DFT results

Q: What does DFT (LDA) give for tetragonal SiS2 (space group I-42d) (+1.6% biaxial strain in the (110) plane)?
A: The strain energy is 2.229 meV atom⁻¹ and the average in-plane stress (tensile positive) is 1.073 GPa.

Q: What does DFT-PBEsol give for Lu2PtAl (space group Amm2)?
A: The compression modulus is 90 GPa.

Task: estimate the DFT-r2SCAN result for thortveitite (Sc₂Si₂O₇) (under 3 GPa pressure).
Answer: unit-cell edge length a 6.495 Å, unit cell dimension b 8.452 Å, unit cell dimension c 4.669 Å, crystal density 3.426 g/cc, average nearest-neighbor distance 1.704 Å and shortest Sc nearest-neighbour distance 2.080 Å
In the lab, Sc2Si2O7 (C2/m) shows a = 6.503, b = 8.498, c = 4.682 Å (structure refinement, on the paper's own axes). In the lab, Sc2Si2O7 (thortveitite, C2/m) at ambient pressure shows a density of 3.3 g/cm³.

Task: estimate the DFT-r2SCAN result for hexagonal CuF₃ (space group P6₃22, no. 182) (remark: without LO-TO splitting).
Answer: ω_max(Γ) 537 cm-1

Task: estimate the DD-r2SCANH result for rhombohedral Bi₃SbSe₂Te₄ (space group R3m, no. 160).
Answer: calculated band gap 0.85 eV

Q: What does DD-r2SCANH give for ZnS (space group P3m1) (+2% biaxial strain in the (10-10) plane)?
A: The calculated smallest valence-to-conduction band gap at the same k-point is 3.675 eV.
Measurements on unstrained ZnS (cubic, F-43m) find a band gap of 3.8 eV (single crystal).

Task: estimate the DFT-PBEsol result for MgSn2 (space group C2/c).
Answer: DOS within ~0.2 eV of E_F 0.464 states/eV per atom, unscreened plasma energy averaged over polarisation directions 7.141 eV and directionally averaged resistivity–mean free path product 10.00 10⁻¹⁶ Ω m²

Task: estimate the DFT-PBEsol result for orthorhombic Ca₂SnO₄ (space group Pbam, no. 55).
Answer: average volume per atom 12.9 Å3/atom
In the lab, Ca2SnO4 (Pbam) shows a volume of 13.02 Å³/atom (diffraction).